HfCu2Te3 (C2/m) by DFT-PBEsol → volume 23.8 Å³ per atom; vs expt.: volume 24.42 Å³/atom (diffraction)
Sn2Si4CGe5 (R3) by PET-OMat-S (machine-learned potential) → volume 21.7 Å³ per atom
InTi3N (R-3m) by SevenNet-0 (machine-learned potential) → volume 14.8 Å³ per atom
ZrLi2Na2S4 (C2/m) by DFT-PBEsol → volume 20.6 Å³ per atom
PbSnRh6 (Cmmm) by SOGGA → volume 15.0 Å³ per atom
ZrTi6Sn2Si2 (R3m) by DFT-PBEsol → volume 17.2 Å³ per atom
InRh3Mg2 (P4/mmm) by DFT-r2SCAN → volume 15.3 Å³ per atom
Ga2In4SbP5 (C2/m) by DFT-PBEsol → volume 20.1 Å³ per atom
InAgCa2Se4 (I-42m) by DFT-HSE06 → volume 31.9 Å³ per atom
AuMnO3 (P2_1/m) by PET-OMat-S (machine-learned potential) (remark: not the ground state) → volume 13.7 Å³ per atom
TiV4Mo (Cmmm) by HISS → volume 13.9 Å³ per atom
Zn3SrBa2O6 (C2) by MACE-MPA-0 (machine-learned potential) → volume 17.0 Å³ per atom